First-principles data

| crystal | symmetry | system | functional | result | lab value |
|---|---|---|---|---|---|
| Ge2 Si2 Ti3 Zr1 | Pm | at 4 GPa | DFT (r2SCAN) | lattice constant a 5.101 Å; lattice constant b 3.651 Å; lattice constant c 7.196 Å; density 5.768 g/cm³; mean distance to the nearest neighbour 2.527 Å; shortest distance from Si to its first shell of neighbours 2.383 Å | - |
| Ga1 Li4 O8 V3 | C2/m | - | PBE+U | lattice constant a 10.38 Å; lattice constant b 5.952 Å; lattice constant c 5.176 Å; β of the conventional cell 109.8 ° | - |
| Al3 As2 Ga3 N4 | Amm2 | at 5 GPa | DFT-PBEsol | lattice constant a 4.013 Å; lattice constant b 3.138 Å; lattice constant c 26.77 Å; density 4.887 g/cm³; mean distance to the nearest neighbour 1.997 Å; shortest distance from As to its first shell of neighbours 2.400 Å | - |
| As2 B3 Ga1 N2 | R3m | - | DFT-PBEsol | lattice constant a 3.168 Å; lattice constant c 30.90 Å; density 5.192 g/cm³; mean distance to the nearest neighbour 1.849 Å | - |
| W2MoN3 | P-6m2 | +2% biaxial strain in the (0001) plane | DFT-PBEsol | lattice constant a 2.901 Å; lattice constant c 8.474 Å; density 13.60 g/cm³; mean distance to the nearest neighbour 2.170 Å; shortest distance from W to its first shell of neighbours 2.149 Å; longest distance from W to its first shell of neighbours 2.195 Å | - |
| Ge1 Se2 Sn1 | Pmn2₁ | -0.75% biaxial strain in the (010) plane | rev-vdW-DF2 | lattice constant a 4.003 Å; lattice constant b 11.32 Å; lattice constant c 4.419 Å; density 5.794 g/cm³; mean distance to the nearest neighbour 2.690 Å; shortest distance from Sn to its first shell of neighbours 2.793 Å | - |
| Cd1 Hg2 Mg2 Te5 | I-4m2 | +1.5% biaxial strain in the (110) plane | DFT (LDA) | lattice constant a 4.549 Å; lattice constant c 32.26 Å; density 5.975 g/cm³; mean distance to the nearest neighbour 2.783 Å; shortest distance from Hg to its first shell of neighbours 2.801 Å; longest distance from Hg to its first shell of neighbours 2.804 Å | - |
| Al2 As2 Ga1 P1 | I-4m2 | at 2 GPa | DFT (r2SCAN) | lattice constant a 3.936 Å; lattice constant c 16.66 Å; density 3.918 g/cm³; mean distance to the nearest neighbour 2.400 Å; mean distance from the Ga site to its 4 nearest neighbours 2.426 Å | - |
| O8 Ti3 Zr1 | P-4m2 | at 16 GPa | DFT-PBE | lattice constant a 3.806 Å; lattice constant c 9.467 Å; density 4.394 g/cm³; mean distance to the nearest neighbour 1.935 Å; shortest distance from Ti to its first shell of neighbours 1.924 Å; longest distance from Ti to its first shell of neighbours 1.953 Å | - |
| Al2 Ga1 In3 Se6 | - | free-standing 2D crystal | DFT-PBEsol | lattice constant a 6.679 Å; mean distance to the nearest neighbour 2.543 Å; height between the outermost atoms 5.122 Å; shortest distance from Ga to its first shell of neighbours 2.528 Å; longest distance from Ga to its first shell of neighbours 2.623 Å | - |
| Ti3Ta3Al2C4 | P3m1 | - | DFT-PBE | lattice constant a 3.097 Å; lattice constant c 18.77 Å; density 8.396 g/cm³; mean distance to the nearest neighbour 2.267 Å | - |
| HfNbO4 | P-4m2 | +2% uniaxial strain along [001] | DFT-PBEsol | lattice constant a 3.535 Å; lattice constant c 5.136 Å; density 8.678 g/cm³; mean distance to the nearest neighbour 2.039 Å; shortest distance from Hf to its first shell of neighbours 2.050 Å; longest distance from Hf to its first shell of neighbours 2.050 Å | - |
| Bi1 Sb3 Se1 Te5 | Imm2 | -0.75% biaxial strain in the (001) plane | DFT-PBEsol | lattice constant a 4.334 Å; lattice constant b 6.200 Å; lattice constant c 22.32 Å; density 7.152 g/cm³; mean distance to the nearest neighbour 3.055 Å; shortest distance from Bi to its first shell of neighbours 3.100 Å | - |
| Pt1 Se4 Ti1 | P2/m | - | r2SCAN+D3(BJ) | lattice constant a 5.919 Å; lattice constant b 3.641 Å; lattice constant c 6.104 Å; density 7.056 g/cm³; mean distance to the nearest neighbour 2.530 Å; β of the conventional cell 91.26 ° | - |
| ZnNi₂O₄ spinel | - | +2% biaxial strain in the (111) plane | DFT-PBEsol | lattice constant a 8.218 Å; density 5.913 g/cm³; mean distance to the nearest neighbour 1.943 Å; shortest distance from Zn to its first shell of neighbours 1.957 Å; longest distance from Zn to its first shell of neighbours 1.983 Å; strain normal to the (111) plane -1.887 % | - |
| Br1 Cs1 Ge1 I2 | Pmmm | -2% uniaxial strain along [100] | DFT-PBE | lattice constant a 4.388 Å; lattice constant b 5.534 Å; lattice constant c 8.254 Å; density 4.467 g/cm³; mean distance to the nearest neighbour 3.141 Å; shortest distance from Br to its first shell of neighbours 2.767 Å | - |
| Nb2SnMoS8 | - | sheet | DFT-PBE | lattice constant a 6.978 Å; lattice constant b 11.45 Å; mean distance to the nearest neighbour 2.462 Å; height between the outermost atoms 3.187 Å; shortest distance from Mo to its first shell of neighbours 2.422 Å; longest distance from Mo to its first shell of neighbours 2.470 Å | - |
| Al2 In1 N6 Sc3 | P3m1 | at 2 GPa | DFT-PBEsol | lattice constant a 3.082 Å; lattice constant c 15.10 Å; density 5.181 g/cm³; mean distance to the nearest neighbour 2.160 Å; shortest distance from Sc to its first shell of neighbours 2.182 Å; longest distance from Sc to its first shell of neighbours 2.207 Å | - |
| novgorodovaite (CaCH₂O₃Cl) | - | -1% biaxial strain in the (001) plane | DFT (r2SCAN) | lattice constant a 9.708 Å; lattice constant b 7.255 Å; lattice constant c 6.904 Å; density 2.460 g/cm³; mean distance to the nearest neighbour 1.408 Å; shortest distance from C to its first shell of neighbours 1.259 Å | CaCH2O3Cl (C2/m): b = 7.38 Å (single crystal, 297 K, single-crystal X-ray diffraction, on the paper's own axes) |
| Ti6AlSiC4 | P-6m2 | +2% uniaxial strain along [1-100] | DFT-PBE | lattice constant a 3.120 Å; lattice constant c 18.10 Å; density 4.298 g/cm³; mean distance to the nearest neighbour 2.222 Å; shortest distance from Si to its first shell of neighbours 2.711 Å; longest distance from Si to its first shell of neighbours 2.718 Å | unstrained Ti3Si0.5Al0.5C2 (alloy, P63/mmc): density = 4.35 g/cm³ (polycrystal, 298 K) |
| Hf1 O6 Pb2 Ti1 | P4/mmm | - | DFT-PBEsol | lattice constant a 4.048 Å; lattice constant c 7.999 Å; density 9.335 g/cm³; mean distance to the nearest neighbour 2.140 Å | - |
| Cu1 In1 O1 | Cmme | - | DFT-PBE | lattice constant a 6.038 Å; lattice constant b 8.357 Å; lattice constant c 4.462 Å; density 5.734 g/cm³; mean distance to the nearest neighbour 2.025 Å | - |
| C3 Si2 Ta1 | Imm2 | +2% biaxial strain in the (001) plane | rev-vdW-DF2 | lattice constant a 2.842 Å; lattice constant b 3.150 Å; lattice constant c 15.94 Å; density 6.360 g/cm³; mean distance to the nearest neighbour 1.838 Å; shortest distance from C to its first shell of neighbours 1.663 Å | - |
| Bi1 Li2 Nb1 O6 | R-3 | - | DFT-PBEsol | lattice constant a 5.210 Å; lattice constant c 14.31 Å; density 6.095 g/cm³; mean distance to the nearest neighbour 1.972 Å; shortest distance from Li to its first shell of neighbours 1.955 Å; longest distance from Li to its first shell of neighbours 1.955 Å | - |
| SrIn2Ag | P4/mmm | - | DFT-PBEsol | lattice constant a 3.530 Å; lattice constant c 7.916 Å; density 7.157 g/cm³; mean distance to the nearest neighbour 3.081 Å | - |
| BaSrMo2O6 | P4/mmm | -1% biaxial strain in the (110) plane | DFT-PBEsol | lattice constant a 3.985 Å; lattice constant c 7.892 Å; density 6.796 g/cm³; mean distance to the nearest neighbour 2.136 Å; shortest distance from O to its first shell of neighbours 1.945 Å; longest distance from O to its first shell of neighbours 2.001 Å | - |
| Cu2 Ge2 La1 | I4/mmm | - | DFT-PBEsol | lattice constant a 4.176 Å; lattice constant c 10.09 Å; density 7.761 g/cm³; mean distance to the nearest neighbour 2.594 Å | a = 4.265, c = 10.17 Å (CeAl2Ga2 type) |
| Cl6 Pb1 Si1 | C2 | -2.4% uniaxial strain along [100] | PBE+D3(BJ) | lattice constant a 6.524 Å; lattice constant b 12.15 Å; lattice constant c 6.084 Å; density 3.343 g/cm³; mean distance to the nearest neighbour 2.311 Å; shortest distance from Cl to its first shell of neighbours 2.209 Å | - |
| S1 Se1 Te1 Zn3 | Cm | -1.6% uniaxial strain along [010] | DFT-PBE | lattice constant a 13.57 Å; lattice constant b 4.026 Å; lattice constant c 5.810 Å; density 5.035 g/cm³; mean distance to the nearest neighbour 2.431 Å; shortest distance from Zn to its first shell of neighbours 2.362 Å | - |
| In1 N4 Sc3 | C2/m | C2/m order with 46% unlike pairs | DFT (r2SCAN) | lattice constant a 10.17 Å; lattice constant b 4.547 Å; lattice constant c 9.105 Å; density 5.388 g/cm³; mean distance to the nearest neighbour 2.223 Å; β of the conventional cell 116.5 ° | - |
| Ge1 Sc2 Se2 Te2 | I-4m2 | at 3 GPa | DFT-PBEsol | lattice constant a 5.506 Å; lattice constant c 11.22 Å; density 5.619 g/cm³; mean distance to the nearest neighbour 2.739 Å; shortest distance from Sc to its first shell of neighbours 2.719 Å; longest distance from Sc to its first shell of neighbours 2.780 Å | - |
| Ge7 Si1 | C2/m | -0.5% biaxial strain in the (001) plane | DFT-PBEsol | lattice constant a 11.22 Å; lattice constant b 7.955 Å; lattice constant c 8.024 Å; density 4.973 g/cm³; mean distance to the nearest neighbour 2.419 Å; shortest distance from Ge to its first shell of neighbours 2.402 Å | - |